## Sr3Al2O6 (tristrontium aluminate) in I4/mmm, #139, (100) biaxial strain, ε = +1.2%
PBEsol+D3(BJ) results
me*: 0.53 m_e

## hcp elemental ruthenium in P6_3/mmc, #194, applied [1-100]–[0001] shear of +2.25%
r2SCAN results
average nearest-neighbour interatomic distance: 2.616 Å
shortest Ru–neighbor distance in the first coordination shell: 2.616 Å
largest Ru–ligand distance in the first coordination shell: 2.709 Å

## Ag7Ni in C2/m
PBEsol results
N(E) within ~0.2 eV of EF: 0.404 states/eV per atom
GH: 35.88 GPa
Young's modulus (Voigt–Reuss–Hill average): 98.40 GPa
isotropic Poisson ratio (VRH): 0.371
longitudinal wave velocity of the polycrystalline aggregate: 4.057 km/s
transverse sound velocity vt of the polycrystalline aggregate: 1.835 km/s

## YScNb3C4 in Cm, #8, (001) biaxial strain, ε = +1.2%
r2SCAN results
largest Sc–ligand distance in the first coordination shell: 2.447 Å
out-of-plane strain ε⊥ for the (001) orientation: -0.643 %

## Sr3IrO6 in Fm-3m, #225
r2SCAN results
enthalpy of formation: -2.19 eV atom⁻¹

## Ta2Mn3Au in P6_3/mmc, #194
MACE-MPA-0 (machine-learned potential) results
second-order elastic constant C44: 45.65 GPa
isotropic Poisson ratio (VRH): 0.395
longitudinal wave velocity of the polycrystalline aggregate: 4.498 km/s
transverse sound velocity vt of the polycrystalline aggregate: 1.877 km/s
θD from elastic constants: 260.2 K

## MnO in Cm, at 6 GPa
r2SCAN results
largest local spin magnetic moment μ_spin: 4.292 μB
experiment: MnO (Fm-3m) at ambient pressure: ordered moment 4.58 μB (for Mn)

## ordered Sr1.5Ca1.5Si5 in C2, #5
PET-OMat-S (machine-learned potential) results
minimum optical phonon frequency ω_min at the Γ point (imaginary modes negative): 72.02 cm^-1

## MgTl2CdF6 in P4/mmm, #123, 3 GPa
PBEsol results
atomic volume: 14.8 Å^3/atom

## CoPt2Ni3Si6 in P4mm, #99, -1% [110] uniaxial strain
r2SCAN results
a: 3.232 Å
lattice parameter c: 14.28 Å
density: 8.838 g cm⁻³
average nearest-neighbour interatomic distance: 2.320 Å
shortest Co–neighbor distance in the first coordination shell: 2.224 Å
largest Co–ligand distance in the first coordination shell: 2.461 Å

## La2PtPd in Pmc2_1, #26
r2SCAN results
atomic volume: 25.4 Å^3/atom

## HPC-bismuth sesquioxide
M08-HX results
computed smallest direct gap: 5.387 eV
experiment: Bi2O3 (β, tetragonal, P-421c): band gap 2.58 eV

## HgAsN in P3m1, #156
PBEsol results
enthalpy of formation: 0.39 eV atom⁻¹

## ZrPb2 in Fddd
r2SCAN results
density: 10.19 g cm⁻³
average nearest-neighbour interatomic distance: 3.073 Å
a: 6.056 Å
b lattice parameter: 10.62 Å
lattice parameter c: 20.50 Å
mean distance between the zirconium site and the 10 closest atoms: 3.099 Å

## C19H14F6N2 in P-1, #2, 1.5 GPa
HSE06+D3 results
a: 8.827 Å
b lattice parameter: 8.705 Å
lattice parameter c: 11.05 Å
density: 1.692 g cm⁻³
average nearest-neighbour interatomic distance: 1.187 Å
shortest C–neighbor distance in the first coordination shell: 1.074 Å
experiment: C19H14F6N2 (P-1): a = 8.858, b = 9.351, c = 11.404 Å (single crystal, 90 K, single-crystal X-ray diffraction, on the paper's own axes)

## Pb2Lu2O5 in P4/mmm, #123
HISS+SOC results
remark: without LO-TO splitting
ω_max(Γ): 750 cm^-1